Simulation summary

crystal & symmetry & case & lab value & theory & remark & result \\
\hline
Cd₆ZnS₇ & R3m, no. 160 & - & - & TASK & - & calculated lowest direct band-gap energy E_dir 2.720 eV \\
BaSrAl2Ga2O8 & P-3 & -0.5% biaxial strain in the (0001) plane & - & PBEsol & without LO-TO splitting & highest-frequency Γ mode without LO–TO splitting 892 cm-1 \\
lanthanum triiodide & Cmcm, no. 63 & - & - & r2SCAN+D3(BJ) & - & volume per atom 39.4 Å3/atom \\
Sr₂CaInC & P4/mmm, no. 123 & - & - & r2SCAN & - & DOS within ~0.2 eV of E_F 1.694 states/eV per atom; direction-averaged Drude plasma frequency 2.648 eV; bare in-plane plasma frequency ω_p,ab 2.615 eV; free-carrier plasma energy in the c direction 2.712 eV; directionally averaged resistivity–mean free path product 19.15 10⁻¹⁶ Ω m²; product of resistivity and electron mean free path in the ab plane 19.49 10⁻¹⁶ Ω m² \\
MgZrN₂ & R-3m, no. 166 & - & - & PBEsol & - & Hill shear modulus 131.5 GPa; E_VRH 320.1 GPa; elastic constant C11 437.8 GPa; elastic constant C12 100.1 GPa; elastic constant C13 71.90 GPa; elastic constant C33 348.0 GPa \\
SrCu3SO3 & Pm & - & - & r2SCAN & doubtful & average distance from each atom to its closest neighbor 2.030 Å; unit-cell parameter a 5.649 Å; b-axis lattice constant 3.911 Å; unit cell dimension c 6.241 Å; mean bond length at the O site for 3-fold coordination 1.955 Å \\
Sc₂RuCd₂ & I4/mmm, no. 139 & - & - & r2SCAN & without LO-TO splitting & highest-frequency Γ mode without LO–TO splitting 298 cm-1 \\
Pd₄Pt₂Ge₃ & Amm2, no. 38 & - & - & PET-OMat-S (machine-learned potential) & - & E_f -0.50 eV per atom \\
spinel cadmium indate & - & -2% biaxial strain in the (110) plane & unstrained CdIn2O4 (Fd-3m): volume 13.75 Å³/atom (diffraction) & r2SCAN & - & volume per atom 13.6 Å3/atom \\
ZrPtNiZn & I-4m2, no. 119 & - & - & TPSS & doubtful: it includes the strain energy of another functional's geometry & E_f -0.61 eV per atom \\
ditungsten boride & I4/mcm, no. 140 & +4.5% uniaxial strain along [100], other dimensions held & - & HSE06 & - & minimum optical phonon frequency ω_min at the Γ point (imaginary modes negative) -90.29 cm-1 \\
potassium niobium oxide & P4mm, no. 99 & +2% uniaxial strain along [001] & - & DD-r2SCANH & - & calculated lowest direct band-gap energy E_dir 4.574 eV \\
RuRh₄Al₅ & P4/mmm, no. 123 & - & - & SevenNet-0 (machine-learned potential) & without LO-TO splitting & highest-frequency Γ mode without LO–TO splitting 366 cm-1 \\
HfSn₂PtS₈ & C2/m, no. 12 & - & - & LDA & doubtful: it includes the strain energy of another functional's geometry & E_f -0.75 eV per atom \\
CaSnTe₂ & P4/mmm, no. 123 & - & - & SG4 & - & calculated band gap 0.15 eV \\
TiMoSi & P-62m, no. 189 & - & - & r2SCAN+rVV10 & doubtful: the average over energy may be far from the value at the Fermi level itself, and can even change the other way & DOS within ~0.2 eV of E_F 0.861 states/eV per atom \\
Cs3TlF4 & R3m & -1% biaxial strain in the (0001) plane & - & HSE06 & - & perpendicular strain ε_⊥ along the (0001) normal 1.051 % \\
Heusler FeCo₂Ga & - & - & net moment 1.26 μB/atom & TPSS & - & magnetic moment per atom 1.25 Bohr magnetons per atom \\
CaAg₂Se₂ & P-3m1, no. 164 & - & - & r2SCAN & - & E_f -1.00 eV per atom \\
Mg2CdZnO4 & I-42m & - & - & r2SCAN+rVV10 & - & calculated lowest direct band-gap energy E_dir 1.847 eV \\
LiBeSb & P6₃mc, no. 186 & - & volume 16.78 Å³/atom (diffraction) & PET-OMat-S (machine-learned potential) & - & volume per atom 17.0 Å3/atom \\
Al₃AsSb₂ & Imm2, no. 44 & - & - & LDA & doubtful: it includes the strain energy of another functional's geometry & E_f -0.25 eV per atom \\
InGa₂BSb₃P & Cm, no. 8 & on the lattice of InGa2BAs3P & - & r2SCAN & - & minimum optical phonon frequency ω_min at the Γ point (imaginary modes negative) -50.76 cm-1 \\
Ca₃Fe₂O₅ & Immm, no. 71 & - & - & PET-OMat-S (machine-learned potential) & - & bulk modulus K 93 GPa \\